braunite Mn₇SiO₁₂ | HSEsol | cell volume per atom 10 Å³/atom [experimental value: volume = 10.33 Å³/atom (diffraction)]
trigonal SbI₃ | DFT-PBEsol | cell volume per atom 41 Å³/atom [experimental value: volume = 42.20 Å³/atom (diffraction)]
alpha-MgH₂ | rVV10 | cell volume per atom 10 Å³/atom [experimental value: volume = 10.27 Å³/atom (diffraction)]
Mn5Si3-type Ti₅Si₃ | DFT-HSE06 | cell volume per atom 15 Å³/atom [experimental value: volume = 15.57 Å³/atom (diffraction)]
bixbyite In2O3 (Ia-3) | DFT-PBE | cell volume per atom 14 Å³/atom [experimental value: volume = 12.94 Å³/atom (diffraction)]
cubic EuRu₄Sb₁₂ (Im3̄) | RPBE | cell volume per atom 25 Å³/atom
orthorhombic LiGaS₂ | DFT-r2SCAN | cell volume per atom 20 Å³/atom [experimental value: volume = 19.90 Å³/atom (diffraction)]
monoclinic TaPt₃ (P2₁/m) | DFT (LDA) | cell volume per atom 15 Å³/atom [experimental value: volume = 15.35 Å³/atom (diffraction)]